DFT results

1. Mn2SeTe (P4mm): rev-vdW-DF2 magnetization M 0.7 μ_B/atom
2. Co, (0001) film, about 10 Å thick: PBE magnetization M 1.7 μ_B/atom
3. Fe₂PCl (P4mm), 2D form, 3 ML: rev-vdW-DF2 magnetization M 1.1 μ_B/atom
4. Ni2H (R-3m), (11-20) surface, 6.4 Å film: PBE magnetization M 0.3 μ_B/atom
5. Pt₂Ni₃(001) slab (C2/m), 4.1-Å-thick slab: PBEsol magnetization M 0.7 μ_B/atom
6. Co₃FeNi₂P₄ (Pm): LDA magnetization M 0.1 μ_B/atom
7. tetrataenite (FeNi), (110) slab, 7.0-Å-thick slab: PBEsol magnetization M 1.7 μ_B/atom
8. Al₃FeCo₂Ni₂ (I4mm): PBE magnetization M 0.6 μ_B/atom
9. CoCu(001) slab (P2/m), 6.1-Å-thick slab: PBEsol magnetization M 0.8 μ_B/atom
10. L10 NiPt (P4/mmm): PBE magnetization M 0.5 μ_B/atom [expt.: Ni0.5Pt0.5 (alloy, Fm-3m): saturation moment per atom = 0.22 μB (average moment per atom)]
11. VMn₃O₈ (R3̄m): PBE magnetization M 0.8 μ_B/atom
12. MgNi₂O₃(101̄0) slab (P3̄m1), 7.7-Å-thick slab: PW91 magnetization M 0.5 μ_B/atom
13. Cu3Au-type PtNi₃(111) slab, 4.2-Å-thick slab: WC magnetization M 0.6 μ_B/atom
14. Ni₃Fe, slab model of the (111) surface, film thickness ~8 Å: r2SCAN magnetization M 1.3 μ_B/atom
15. Co₃Ga (P6₃/mmc): WC magnetization M 1.0 μ_B/atom
16. CoPt, slab model of the (110) surface, roughly 11 Å in thickness, outermost Pt sites occupied by Si: PBE magnetization M 0.9 μ_B/atom
17. FeNiB₂ (Amm2): WC magnetization M 0.3 μ_B/atom
18. WV₂MoO₁₀ (P4̄): LAK magnetization M 0.1 μ_B/atom
19. RhCoAl₂(110) slab (P4/mmm), 4.2-Å-thick slab: PBE magnetization M 0.2 μ_B/atom
20. FeCoNi(100) slab (I4mm), 4.9-Å-thick slab: revPBE magnetization M 1.7 μ_B/atom
21. Fe2AsI (P4mm), sheet, 1 layer: PBE+rVV10L magnetization M 1.3 μ_B/atom
22. MnFe₂Ni(110) slab (Pmmm), 4.1-Å-thick slab: PBE magnetization M 2.5 μ_B/atom
23. Co₂Ag(110) slab (I4/mmm), 5.7-Å-thick slab: PBEsol magnetization M 1.2 μ_B/atom
24. FeNiO2 (P4/mmm): LDA magnetization M 1.3 μ_B/atom